Calculated properties

According to HISS+SOC, Ge5S2Se2Te(010) surface in Cm (5.9 Å thick layer) has a calculated smallest direct gap of 1.224 eV.
At the EV93 level, yttrium niobate(010) surface in P2/c (5.4 Å thick layer) shows a calculated smallest direct gap of 4.133 eV. Experiment gives bulk YNbO4 (C2/c) a band gap of 4.1 eV (powder, absorption edge and luminescence excitation).
According to DFT (r2SCAN), the (100) surface of Pb3CdS4 in Imm2 (10.1 Å film) has a calculated smallest direct gap of 1.193 eV.
According to DFT (PBEsol), the (010) surface of In4AlN5 in Cm (3.4 Å film) (remark: doubtful: the cells may differ in a second way, such as a distortion that only some of them made, so their differences needn't come from the stated change) has a calculated smallest direct gap of 1.058 eV.
According to hybrid DFT (HSE06), CaSrNF(11-20) surface in R3m (5.4 Å thick layer) has a calculated smallest direct gap of 1.094 eV.
At the HSEsol level, Ga4SiO8(110) surface in C2/m (8.5 Å thick layer) shows a calculated smallest direct gap of 3.903 eV.
At the hybrid DFT (HSE06) level, Bi2Se2Te in Immm shows a calculated smallest direct gap of 0.928 eV. As measured, Bi2Se2Te (alloy, R-3m) has a band gap of 0.25 eV (ARPES at 10-80 K).
At the DFT (r2SCAN) level, LuCsTe2(11-20) surface in P63/mmc (6.6 Å thick layer) shows a calculated smallest direct gap of 1.467 eV.
According to r²SCAN+rVV10+SOC, TeAsI in P21/m has a calculated smallest direct gap of 0.970 eV.
At the DFT (r2SCAN) level, Ag2AuSiSe4(100) surface in I-42m (11.5 Å thick layer) (remark: doubtful: the gap is so narrow that the bands may be crossed or inverted) shows a calculated smallest direct gap of 0.202 eV.
According to DFT (r2SCAN), Sn3GeSSe7 in Cm has a calculated smallest direct gap of 0.841 eV.
According to hybrid DFT (HSE06), SnHg2SiAs4(100) surface in I-4 (9.0 Å thick layer) has a calculated smallest direct gap of 1.129 eV.
At the HISS level, a sheet of GeSbTe in Pnna (2 layers) shows a calculated smallest direct gap of 1.892 eV.
According to HISS+SOC, Ag2SiSe3(010) surface in P21/c (10.3 Å thick layer) has a calculated smallest direct gap of 2.929 eV.
According to HSE12, TaTlSe3(010) surface in Pnma (5.4 Å thick layer) has a calculated smallest direct gap of 2.003 eV.
At the HSE06@PBE level, the (010) surface of KCNS in Pbcm (13.1 Å film) shows a calculated smallest direct gap of 5.353 eV.
According to hybrid DFT (HSE06), GaIn2ScN4 in Cm has a calculated smallest direct gap of 2.639 eV.
According to r²SCAN+rVV10, AlInSb2 in R3m has a calculated smallest direct gap of 0.831 eV.
According to DFT (r2SCAN), SnGeSi4 in I-4m2 has a calculated smallest direct gap of 0.451 eV.
According to HSE12s, the (001) surface of Al2O3 in P21/c (7.5 Å film) has a calculated smallest direct gap of 4.904 eV. Experimentally, bulk Al2O3 (corundum, R-3c) has a band gap of 9.1 eV (300 K, normal-incidence specular reflectance).
At the hybrid DFT (HSE06) level, SnPb4S4Se(010) surface in Imm2 (8.9 Å thick layer) shows a calculated smallest direct gap of 1.208 eV.
At the rVV10 level, a sheet of Na2PdCl6 in R-3 (2 layers) shows a calculated smallest direct gap of 1.516 eV.
According to hybrid DFT (HSE06), RhTaBaO6(11-20) surface in P312 (5.3 Å thick layer) has a calculated smallest direct gap of 2.171 eV and a largest on-site spin moment of 0.000 μB.
At the r²SCAN+rVV10 level, CdAg2SiS3Se(010) surface in Cm (3.9 Å thick layer) shows a calculated smallest direct gap of 2.409 eV.
According to hybrid DFT (HSE06), SrTe2 in I4/mcm has a calculated smallest direct gap of 2.083 eV.
At the hybrid DFT (HSE06) level, SrGeN2(110) surface in I-42d (8.0 Å thick layer) shows a calculated smallest direct gap of 2.979 eV.
According to DFT (r2SCAN), CoKRb2H6(110) surface in Fm-3m (11.7 Å thick layer) has a calculated smallest direct gap of 1.666 eV.
According to DFT (r2SCAN), Ca2AsH(100) surface in P4/nmm (6.5 Å thick layer) has a calculated smallest direct gap of 1.744 eV.
According to r²SCAN+D3(BJ)-ATM, AuKS3(001) surface in C2/c (3.4 Å thick layer) has a calculated smallest direct gap of 2.707 eV.
At the hybrid DFT (HSE06) level, MoRb2O2S2(001) surface in C2/c (12.7 Å thick layer) shows a calculated smallest direct gap of 3.389 eV.
According to MS-PBEl, rock-salt lithium iodide has a calculated smallest direct gap of 5.066 eV. In the lab, it shows a band gap of 5.9 eV.
At the hybrid DFT (HSE06) level, RbCdInCl6 in P312 shows a calculated smallest direct gap of 5.020 eV.